[DFT-HSE06] (001) PtNi₂ surface (I4₁/amd, #141), 11.0 Å film (remark: doubtful: it includes the strain energy of another functional's geometry): surface energy = 1.46 J/m²
[DFT-r2SCAN] (010) Ti₂IrSi₂ surface (C2/m, #12), 5.8 Å film: surface energy = 2.43 J/m²
[DFT-r2SCAN] ZrMnZn3Cu (R3m): magnetic moment = 0.34 μB per atom
[DFT-HSE06] (100) TiNi₃Al₄ surface (I4/mmm, #139), 7.7 Å film (remark: doubtful: it includes the strain energy of another functional's geometry): surface energy = 1.79 J/m²
[DFT-PBEsol] IrNi (I41/amd): elastic Debye temperature = 424.8 K
[DFT-HSE06] Sc3RuAg2, (110) film, about 9 Å thick (on the ordered crystal's own axes), with Cd for the outermost Ag: work function = 3.96 eV
[SevenNet-l3i5 (machine-learned potential)] Sr₂CaWN₄ (Pmn2₁, #31), neutral V_N center (site 1 of 3), 32-atom cell, from the pure elements: formation energy = 3.13 eV
[DFT-HSE06] (10-10) SrTe surface (P6₃/mmc, #194), 4.0 Å film: computed smallest direct gap = 2.503 eV; vs measured: bulk SrTe (Fm-3m): smallest direct gap 3.6 eV (optical spectroscopy)